Simulation summary

At the the Wannier-Mott model (on r2SCAN's masses and permittivity) level, NaCu3TiSe4 (space group No. 215) shows a Wannier-Mott exciton radius of 5.1 Å and an exciton binding energy Eb (Wannier–Mott model) of 0.229 eV. At the r2SCAN level, ZrGa3SiTe (space group P4/nmm) shows a magnetic moment per atom of 0.00 μB/atom. At the r2SCAN level, Li2PdAg2 (space group No. 139) shows a formation energy per atom of -0.23 eV atom⁻¹. At the r2SCAN, of the electrons alone, at long wavelengths level, ThSe2 (space group Amm2) shows a n of 3.155 and a double refraction of 0.018. At the r2SCAN level, BaB2O2(OH)2 (space group No. 12) shows a crystal density of 3.37 g/cm^3, a signed distance to the hull of all other phases (positive above) of 285 meV/atom and a cohesive energy Ec of 5.35 eV atom⁻¹. At the r2SCAN level, Cs5Pb3F11 (space group No. 46) (remark: without LO-TO splitting) shows an ω_max(Γ) of 408 1/cm. At the r2SCAN+rVV10, averaged at 300 K level, HgReO4 (space group No. 2) shows an avg. mh* of 1.39 mₑ. According to r2SCAN, for the best-conducting or the mean polarisation, LiMg2Ru (space group No. 225) (remark: above a zero of ε1 at 2.54 eV that is too damped to count) has a lowest plasmon energy (best-conducting or mean polarization) of 5.56 eV. According to r2SCAN, CaNbO2N (space group Pmc21) has a cell volume per atom of 12.4 A^3/atom. At the r2SCAN level, BaRhSn2Sb (space group No. 107) shows a ρph(300 K) along the best-conducting direction (r2SCAN) of 30.28 μΩ·cm, a maximum-to-minimum directional resistivity ratio from the r²SCAN functional of 1.03, an electrical resistivity due to phonon scattering at 77 K, calculated with Ziman's formula and the r2SCAN functional of 5.97 μΩ·cm, a r2SCAN phonon-limited TCR at 300 K of 0.349 % per K, a τ_Drude (300 K, r2SCAN) of 14.2 fs and an unscreened plasma frequency ωp from the r²SCAN functional of 3.33 eV. At the r2SCAN+rVV10 level, RbAu4In2 (space group I4/mcm) shows a Vzz(In) of -13.11 10²¹ V/m², an indium quadrupole asymmetry parameter of 0.53, a frequency of the highest ¹¹⁵In nuclear quadrupole resonance transition of 39.84 MHz and a ¹¹⁵In quadrupole coupling constant of 244.69 MHz. According to phonons alone in r2SCAN, at 300 K, Hf2Zn (space group No. 139) has an electron mean free path at 300 K of 4.6 nm. According to rev-vdW-DF2, Hf2AsTe4Br (space group No. 6) has a calculated bandgap energy of 0.00 eV. According to HSE06, Cs3NbS4 (space group No. 217) has a calculated direct band gap of 3.38 eV. At the PBE level, Na2AlSi (space group No. 129) (compare: mixture) shows a PBE band gap of 0.00 eV. At the r2SCAN+D4 level, AsSI (space group No. 14) shows a magnetic moment per atom of 0.00 μB/atom. At the r2SCAN level, Mn2SbTe (space group No. 187) shows a crystal density of 6.37 g/cm^3, a cohesive energy Ec of 3.13 eV atom⁻¹ and a density of states at the Fermi level of 0.32 per eV per atom. At the r2SCAN level, CaAl4 (space group I4/mmm) shows a CIELAB a* − b* of 9. At the r2SCAN+U+rVV10 level, VBr2 (space group No. 164) shows a CBM effective mass of 3.28 mₑ. At the PBEsol level, BaCN2 (space group No. 166) shows a formation energy per atom of -0.72 eV atom⁻¹. In the lab, BaCN2 (phase not stated) shows a formation enthalpy of -63.6 kcal/mol (298 K). At the r2SCAN level, Sr3Ti4P2O6 (space group No. 127) shows a cell volume per atom of 14.2 A^3/atom. According to r2SCAN, HfCuSi2 (space group No. 129) has a cell volume per atom of 15.1 A^3/atom. According to PBEsol, BaYTe2 (space group No. 194) (wavelength: 633, thickness: 200) has a CIE 1976 a,b chroma of 13, a fraction of incident solar radiation absorbed by a flat surface of 67 %, a luminous transmittance in daylight (200 nm film) of 8 %, a hyperbolic bandwidth of 0.00 eV and a polarised reflectance contrast ΔR at 633 nm of 6 points. At the HSE06 level, CsCu2Cl3 (space group No. 63) shows a calculated bandgap energy of 3.69 eV. As measured, CsCu2Cl3 (Cmcm) has an optical gap of 4.33 eV (film, 90 K, optical absorption). According to HSE06, NaCuMgTe2 (space group No. 156) has a calculated bandgap energy of 1.97 eV. At the r2SCAN level, Er3CuSiS7 (space group No. 173) shows a highest piezoelectric coupling k² for thickness-longitudinal vibration of 21.1 %, a piezoelectric charge coefficient d33 along the direction of its maximum of 45.9 pC/N, an e33,max of 1.76 C/m², a maximum e31,f of 1.67 C/m², a maximum piezoelectric voltage constant g33 of 193.8 mV m/N and a maximum piezoelectric energy-harvesting FOM (e31,f)²/(ε_0ε_r) of 15.2 GPa. At the HSE06 level, CsAuO2 (space group No. 63) shows a magnetic moment per atom of 0.00 μB/atom. According to PBEsol, NiCuSn2 (space group No. 164) has a phonon-limited electrical resistivity at 300 K in the lowest-resistivity direction of 5.54 μΩ·cm, a resistivity anisotropy ρ_max/ρ_min of 1.81, a phonon-limited electrical resistivity at 77 K from the Ziman formula of 1.16 μΩ·cm, a temperature coefficient of the phonon-limited resistivity at 300 K of 0.35 % per K, a Drude relaxation time at 300 K of 15.3 fs and a Drude plasma frequency ωp from PBEsol of 7.01 eV. According to r2SCAN+rVV10, CsPbCl2F (space group Amm2) has a crystal density of 4.71 g/cm^3, a signed distance to the hull of all other phases (positive above) of 72 meV/atom and a cohesive energy Ec of 3.60 eV atom⁻¹. According to r2SCAN, Li2Si5O11 (space group No. 5) has a formation energy per atom of -2.91 eV atom⁻¹. At the r2SCAN level, PdBe4Zn (space group No. 216) shows a cell volume per atom of 9.7 A^3/atom. According to PBEsol, TiNbC2 (space group R-3m) has a crystal density of 6.53 g/cm^3 and a density of states at the Fermi level of 0.31 per eV per atom.